## InSc3N4 in P4/mmm
PET-OMat-S (machine-learned potential) results
mean atomic volume: 11.9 A^3/atom

## PtPdSi in P-62m, hexagonal, -0.5% biaxial strain in the (0001) plane
r2SCAN+SOC results
mean atomic volume: 14.4 A^3/atom

## W2PtReS8 in P3m1
rVV10 results
mean atomic volume: 18.9 A^3/atom

## Sc$_{5}$In$_{2}$N$_{7}$ in Immm, orthorhombic, Immm order with 29% unlike pairs
PET-MAD-S 1.6 (machine-learned potential) results
mean atomic volume: 11.6 A^3/atom

## WCoCuAl in P4mm, tetragonal, +1% uniaxial strain along [100]
MACE-MPA-0 (machine-learned potential) results
mean atomic volume: 13.1 A^3/atom

## cubic perovskite RbPbCl$_{3}$, at 0.5 GPa
GGA-PBE results
mean atomic volume: 36.3 A^3/atom

## rock-salt YbSe in Fm-3m, cubic, +1% biaxial strain in the (001) plane
GGA-PBEsol results
remark: doubtful
mean atomic volume: 24.8 A^3/atom
measured: unstrained YbSe (Fm-3m): volume 26.09 Å³/atom (diffraction)

## NbW2MoSe8 in P-6m2, -1.5% biaxial strain in the (0001) plane
PBE+D3(BJ) results
mean atomic volume: 19.6 A^3/atom

## Nb1 Re1 S8 W2 in Pmm2
GFN1-xTB (tight binding) results
remark: doubtful: it relaxed to a cell whose proportions differ from the given one's by over 8%
mean atomic volume: 16.5 A^3/atom

## ZrWSi$_{4}$ in P2, monoclinic
MACE-MPA-0 (machine-learned potential) results
mean atomic volume: 14.9 A^3/atom

## K$_{2}$SnF$_{4}$ in I4/mmm, tetragonal
GGA-PBEsol results
mean atomic volume: 20.8 A^3/atom

## ScB$_{2}$N$_{3}$ in Cm, monoclinic
PBE+D3(BJ) results
mean atomic volume: 8.5 A^3/atom

## ordered Ta$_{0.5}$Nb$_{0.5}$Ru$_{3}$ in P4/mmm, tetragonal, -1.5% biaxial strain in the (100) plane
GGA-PBEsol results
mean atomic volume: 14.1 A^3/atom

## Sc3Ga2N5 in R-3m
GGA-PBE results
mean atomic volume: 10.8 A^3/atom

## NbZrO4 in P4/mmm
GGA-PBEsol results
mean atomic volume: 10.5 A^3/atom

## HfTa$_{4}$W$_{2}$C$_{7}$ in R3m, rhombohedral, +0.75% biaxial strain in the (0001) plane
PET-OMat-S (machine-learned potential) results
mean atomic volume: 11.3 A^3/atom

## CdPdO2 in P4/mmm
GGA-PBEsol results
mean atomic volume: 12.2 A^3/atom

## PbGe$_{3}$ in P3m1, trigonal
SevenNet-l3i5 (machine-learned potential) results
mean atomic volume: 28.5 A^3/atom

## Pb$_{3}$Si in P-4m2, tetragonal
LDA results
mean atomic volume: 33.8 A^3/atom

## AlScGaN$_{3}$ in I4mm, tetragonal
PET-OMAD-S (machine-learned potential) results
mean atomic volume: 9.7 A^3/atom

## ordered Sc$_{0.5}$Al$_{0.5}$N in R-3m, rhombohedral, +2% uniaxial strain along [11-20]
GGA-PBEsol results
mean atomic volume: 9.8 A^3/atom

## AuCuSn2 in Imm2
MACE-MPA-0 (machine-learned potential) results
mean atomic volume: 21.7 A^3/atom

## MgCdZnO3 in P3m1, +1% biaxial strain in the (0001) plane
r²SCAN results
mean atomic volume: 13.3 A^3/atom

## Cu2ScGaO4 in P-3m1
SevenNet-l3i5 (machine-learned potential) results
mean atomic volume: 12.2 A^3/atom